Lattice constant a: theory against experiment

Sm (P63/mmc): calculated: DFT (PBE) 3.815 Å | experiment: 3.663 Å (β, hcp, above 734 C); 3.619 Å (β); 3.644 Å (diffraction)
epsilon-In2S3: calculated: HSE06 hybrid DFT 6.587 Å; DFT-LDA 6.524 Å; DFT (PBEsol) 6.568 Å | experiment: 6.561 Å (diffraction)
C15 HfNi2 (Fd-3m): calculated: DFT (PBEsol) 6.825 Å; DFT (PBE) 6.923 Å; r2SCAN meta-GGA 6.864 Å | experiment: 6.906 Å (diffraction)
Mg2Si (Fm-3m): calculated: DFT (PBE) 6.359 Å; PBE0 6.331 Å; HSE06 hybrid DFT 6.333 Å | experiment: 6.34 Å (antifluorite); 6.338 Å (cubic); 6.4 Å (CaF2 type); 6.37 Å (fluorite)